First-principles data

DFT (PBE) run on CaBe2Ge2-type Ir₂LaSi₂ finished: mean atomic volume = 18 Å³/atom [lab value: Ir2LaSi2 (I4/mmm): volume = 17.18 Å³/atom (diffraction)]
MACE-MPA-0 (machine-learned potential) run on HfAl₂PbO₆ (#121) finished: mean atomic volume = 11 Å³/atom
r2SCAN meta-GGA run on Zr₃CN₂ (#12) finished: mean atomic volume = 12 Å³/atom
DFT (PBEsol) run on orthorhombic BTO, biaxially strained by -2.4% in the (001) plane finished: mean atomic volume = 12 Å³/atom [lab value: unstrained BaTiO3 (Amm2): volume = 12.87 Å³/atom (diffraction)]